L12 Fe3Pt in Pm-3m by DFT-r2SCAN -> volume per atom 13 Å³/atom [lab value: volume 14.49 Å³/atom (diffraction)]
TaGaSr$_{2}$O$_{6}$ in I4/m by DFT-r2SCAN -> volume per atom 12 Å³/atom [lab value: volume 12.27 Å³/atom (298 K, diffraction)]
behoite (BeO$_{2}$H$_{2}$) by DFT-r2SCAN -> volume per atom 7 Å³/atom [lab value: volume 7.38 Å³/atom (diffraction)]
Mg2ZnAs2 in P21/m by DFT-r2SCAN -> volume per atom 20 Å³/atom